When beta-tridymite silicon dioxide (space group P6₃/mmc) is calculated with rigid-ion Morse (force field), the mean atomic volume is 17 Å³ per atom. In the lab, SiO2 (P63/mmc) shows a volume of 15.23 Å³/atom (diffraction).
When Cl substituting for S in zinc-blende ZnS (space group F-43m) (1 in 16) is calculated with PBEsol, the lattice parameter a is 5.402 Å, the doped-site bond distance d_avg, averaged over the 4 nearest neighbours is 2.542 Å and the ΔV/V (per-atom volumes) is 2.485 %.